Calculated properties

LiYI4 (P2/m)
functional: r²SCAN+D3(BJ)
average volume per atom: 37.1 Å3/atom

cerium gallium aluminum silicide (Ce2GaAl4Si) (#38)
functional: DFT-r2SCAN
average volume per atom: 19.8 Å3/atom

Y2NbVO8 (I-4m2)
functional: DFT-HSE06
average volume per atom: 13.9 Å3/atom

Mn8Ge (I4/mmm)
functional: DFT-HSE06
average volume per atom: 10.6 Å3/atom

TiW5Al2 (P-4m2)
functional: AM05
average volume per atom: 15.0 Å3/atom

sodium tantalate (NaTaO3) (#227)
functional: DFT-r2SCAN
average volume per atom: 14.1 Å3/atom
expt.: NaTaO3 (Pnma): volume = 12.54 Å³/atom (diffraction)

intermetallic Sr2Pt4Ga3Al (#115), +1% strain applied along the [001] axis
functional: PET-MAD-S 1.6 (machine-learned potential)
average volume per atom: 19.9 Å3/atom

intermetallic Zr2CoZn (#123)
functional: rMS-RPBEl
remark: not the ground state; doubtful
average volume per atom: 17.2 Å3/atom

cesium sodium tantalum oxide (CsNaTa2O6) (#38)
functional: r²SCAN+rVV10
average volume per atom: 13.1 Å3/atom

beryllium selenide (BeSe) (#194)
functional: PET-OMat-S+D3(BJ) (machine-learned potential)
average volume per atom: 14.2 Å3/atom

tungsten carbide (WC) (#225)
functional: DFT-r2SCAN
average volume per atom: 10.4 Å3/atom
expt.: WC (P-6m2): volume = 10.38 Å³/atom (300 K, diffraction)

intermetallic NbPt (#62)
functional: DFT-HSE06
average volume per atom: 16.4 Å3/atom

half-Heusler ErNiSb (#216), +1% equibiaxial strain in (110)
functional: MACE-MPA-0 (machine-learned potential)
average volume per atom: 21.4 Å3/atom
expt.: unstrained ErNiSb (F-43m): volume = 20.55 Å³/atom (diffraction)

manganese palladium silicide (Mn2Pd5Si) (#55)
functional: DFT-PBEsol
remark: not the ground state
average volume per atom: 14.1 Å3/atom

SSeZr (#115), +0.5% strain applied along the [100] axis
functional: DFT-PBEsol
average volume per atom: 23.9 Å3/atom

In4SnS4 (Pa-3)
functional: BEEF-vdW
average volume per atom: 28.8 Å3/atom

SnSeS (P3m1)
functional: r²SCAN+D3(BJ)
average volume per atom: 24.6 Å3/atom

CrPdNi2 (F222)
functional: MACE-MPA-0 (machine-learned potential)
average volume per atom: 12.6 Å3/atom

H2Mg2O3 (#164)
functional: BEEF-vdW
average volume per atom: 9.3 Å3/atom

mercury(II) phosphide (Hg3P2) (#137)
functional: DFT-PBEsol
average volume per atom: 24.0 Å3/atom

cadmium copper mercury telluride (Cd2CuHgTe4) (#25)
functional: DFT-r2SCAN
average volume per atom: 32.3 Å3/atom

titanium niobium nitride (Ti3NbN) (#221)
functional: PET-OMat-S (machine-learned potential)
average volume per atom: 14.7 Å3/atom

intermetallic CuSn2Bi (#11)
functional: PET-OMat-S (machine-learned potential)
remark: doubtful
average volume per atom: 24.3 Å3/atom

In3GaBSb5 (R3m), -2% uniaxial strain along [0001]
functional: DFT-PBEsol
average volume per atom: 29.7 Å3/atom

Al5AsGaP5 (#25)
functional: DFT-PBEsol
average volume per atom: 20.8 Å3/atom

AlN (Fm-3m), -2% uniaxial strain along [110]
functional: HSE12
average volume per atom: 8.0 Å3/atom
expt.: unstrained AlN (P63mc): volume = 10.43 Å³/atom (diffraction)

intermetallic Ag3RhCo6 (#156)
functional: DFT-PBEsol
average volume per atom: 12.8 Å3/atom

titanium(III) sulfide (Ti2S3) (#148), -1.5% strain applied along the [11-20] axis
functional: DFT-HSE06
average volume per atom: 17.2 Å3/atom

intermetallic WNi5PtCu5 (#8)
functional: EAM (force field)
remark: doubtful: it relaxed to a cell whose proportions differ from the given one's by over 8%
average volume per atom: 11.7 Å3/atom

calcium gold silicide (CaAu5Si2) (#71), +0.5% strain applied along the [010] axis
functional: PET-MAD-S 1.6 (machine-learned potential)
average volume per atom: 19.0 Å3/atom

SSb4Sc5 (#139)
functional: DFT-PBEsol
average volume per atom: 23.0 Å3/atom

Lu2S2Te (#71)
functional: DFT-HSE06
average volume per atom: 28.5 Å3/atom